DFT results

compound & symmetry & system & method & remark & result & lab value \\
\hline
Cl6 Cs1 Re1 & No. 148 & - & MS-B86bl & - & D(E) averaged from about 0.2 eV below to about 0.2 eV above EF 0.650 states/eV per atom; spin polarization P close to the Fermi level 100 %; maximum atom-resolved spin moment 1.629 μB & - \\
Bi2 O6 Ra1 & No. 162 & - & HSE06 & - & theoretical VBM–CBM gap 2.65 eV & - \\
S2 Se1 Sn3 Te3 & No. 146 & - & r2SCAN+rVV10 & - & incompressibility 29 GPa & - \\
Mo3 Nb1 & No. 123 & - & HSE06 & - & D(E) averaged from about 0.4 eV below to about 0.4 eV above EF 0.396 states/eV per atom; largest normal-mode wavenumber at the simulation cell's Brillouin-zone center 282.9 1/cm & - \\
Mg2Ni4AsP3 & Amm2 & - & PBEsol & - & transverse acoustic velocity vT in polycrystalline form 2.419 km/s; elastic Debye temperature θD 341.0 K & - \\
PdCd2 & I4/mcm & on the lattice of PdIn2 & PBEsol & - & D(E) averaged from about 0.4 eV below to about 0.4 eV above EF 0.316 states/eV per atom; free-carrier plasma energy averaged over all directions 5.771 eV; free-carrier plasma energy in the ab plane 6.290 eV; Drude plasma energy ħω_p along the c axis 4.559 eV; direction-averaged ρλ 15.00 10⁻¹⁶ Ω m²; in-plane ρ0 × λ (⊥ c) 12.85 10⁻¹⁶ Ω m² & - \\
NaYO2 & P63/mmc & -1% uniaxial strain along [11-20] & PET-OMat-S (machine-learned potential) & - & volume per atom 14.3 Å^3/atom & unstrained NaYO2 (C2/c): volume = 13.62 Å³/atom (diffraction) \\
As4 In5 Sb1 & No. 82 & - & mBJ & - & theoretical VBM–CBM gap 0.45 eV & - \\
C3 V2 W1 & No. 38 & - & r2SCAN & - & heat of formation -0.19 eV/atom & - \\
Ba1 Mg2 Sr1 & No. 123 & - & MS0 & - & D(E) averaged from about 0.2 eV below to about 0.2 eV above EF 0.900 states/eV per atom; mean magnitude of the group velocity on the Fermi surface 4.097 10⁵ m/s & - \\
As2 Ca1 La1 Pd2 & No. 164 & +3.6% strain along the [112̄0] axis, no transverse cell relaxation & HSE06 & - & theoretical VBM–CBM gap 0.00 eV & - \\
Mg7In & P-6m2 & - & LDA & - & D(E) averaged from about 0.2 eV below to about 0.2 eV above EF 0.412 states/eV per atom & - \\
Hf1 S2 Se2 Te2 Zr2 & No. 8 & biaxially strained by -1.2% in the (001) plane & rSCAN & - & D(E) averaged from about 0.2 eV below to about 0.2 eV above EF 0.132 states/eV per atom & - \\
Ni4 Se1 Te3 & No. 160 & - & PBEsol & - & theoretical VBM–CBM gap 0.00 eV & - \\
magnesium tantalate (MgTa₂O₆) & No. 12 & - & HLE16 & doubtful & effective mass of electrons 1.69 m0 & - \\
B2 N1 P1 & No. 160 & biaxially strained by +1.5% in the (101̄0) plane & GFN1-xTB (tight binding) & - & E_strain 6.661 meV/atom; mean in-plane stress σ∥ (positive = tensile) 7.742 GPa & - \\
AgIn2Ga & Cm & - & HSE06 & doubtful & D(E) averaged from about 0.2 eV below to about 0.2 eV above EF 0.284 states/eV per atom; mean magnitude of the group velocity on the Fermi surface 11.38 10⁵ m/s & - \\
Rh5 Ti1 & No. 65 & +1% axial strain in the [001] direction & HSE06 & without LO-TO splitting & highest-frequency Γ mode without LO–TO splitting 269 1/cm & - \\
La2 Mg1 O6 Zr1 & No. 148 & keeping the MgLa₂TiO₆ lattice & PBEsol & - & lowest ω_opt(Γ) (< 0 if imaginary) -72.36 1/cm & - \\
Bi1 Cu1 S4 Zr1 & No. 74 & 1 GPa & PBEsol & - & lowest ω_opt(Γ) (< 0 if imaginary) 37.94 1/cm & - \\
Ge2 O8 Ti1 Zr1 & No. 71 & - & r2SCAN & - & volume per atom 10.5 Å^3/atom & - \\
Zr4HfRu & P4/mmm & - & PBEsol & - & intrinsic resistivity at 300 K 38.0 μΩ-cm & - \\
Lu2 S1 Se3 Tl2 & No. 156 & - & r2SCAN & - & static relative permittivity 22.6 & - \\
Ga5 In1 Sb7 Tl1 & No. 160 & - & PET-OMat-S+D3(BJ) (machine-learned potential) & - & volume per atom 30.8 Å^3/atom & - \\